Task: estimate the SevenNet-l3i5 (machine-learned potential) result for MgO(110) (slab thickness = 9.0 Å).
Answer: surface energy 2.06 J/m²
As measured, MgO (Fm-3m) has a surface energy of 1.2 J/m² (298 K).

Task: estimate the PBEsol result for Sr substituting for Ba in BaTiO3 (space group Pm) (1 in 6).
Answer: lattice constant a 4.006 Å, lattice constant b 3.952 Å, lattice constant c 4.001 Å, mean distance from the doped site to its 12 nearest neighbours 2.793 Å and change in volume per atom -1.408 %

Q: What does PET-MAD-S 1.6 (machine-learned potential) give for PdPtZn₂ (space group Pmmm)?
A: The bulk modulus is 151 GPa.

Q: What does PBE give for the (11-20) surface of In3Ga2P4As (space group R3m) (6.2 Å film)?
A: The electron affinity is 4.58 eV.

Q: What does PBEsol give for Ga replacing Si (11-fold site) in Al₂Fe₃Si₃ (space group P-1) (substitution level 1/12)?
A: The substitution energy is 1.02 eV.

Task: estimate the PBE0@PBE result for Hf2S3Se (space group Cm).
Answer: theoretical band gap 2.38 eV

Task: estimate the PBEsol result for C₂HfSn (space group Cm) (remark: doubtful).
Answer: hole mass (harmonic mean over directions) 3.102 m_e

Q: What does PBEsol give for CdGa₂S₄ (space group Ama2)?
A: The volume is 22.5 Å³ per atom.
In the lab, CdGa2S4 (I-4) shows a volume of 22.37 Å³/atom (diffraction).

Q: What does LDA give for the (001) surface of KO4I (space group I41/a) (6.5 Å film)?
A: The electron affinity is 5.08 eV.

Q: What does PET-OMat-S (machine-learned potential) give for Al₃As₄In₂Sb(11-20) (space group R3m) (slab thickness = 4.3 Å)?
A: The surface energy is 0.43 J/m².

Task: estimate the r2SCAN result for L12 AlCu₃ (space group Pm-3m).
Answer: density of states within about 0.4 eV of the Fermi level 0.285 states/eV per atom and energy of mixing from Cu and Al in the Fm-3m structure -190.4 meV/atom

Q: What does r2SCAN+rVV10 give for a sheet of Sb2SSeTe (space group P21/m) (1 layer)?
A: The electron affinity is 4.41 eV.

Q: What does PBE give for CdIMnP(11-20) (space group P3m1) (slab thickness = 5.9 Å) (remark: doubtful: the cells may differ in a second way, such as a distortion that only some of them made, so their differences needn't come from the stated change)?
A: The work function is 4.62 eV.

Task: estimate the r2SCAN+rVV10 result for BCo₃(001) (space group Pnma) (slab thickness = 4.3 Å).
Answer: magnetic moment 1.12 μB per atom

Task: estimate the PBE result for GeSi₅ (space group P3m1).
Answer: theoretical widest gap near the Fermi level 0.394 eV and theoretical gap between filled and empty levels 0.394 eV

Q: What does PBEsol give for ordered Al₀.₇₅In₀.₂₅ (space group Pm-3m)?
A: The density of states within about 0.4 eV of the Fermi level is 0.441 states/eV per atom, the Drude plasma energy (mean over directions) is 11.94 eV, the resistivity times mean free path, ρλ (mean over directions) is 5.567 10⁻¹⁶ Ω m² and the energy of mixing from Al and In in the Fm-3m structure is 129.3 meV/atom.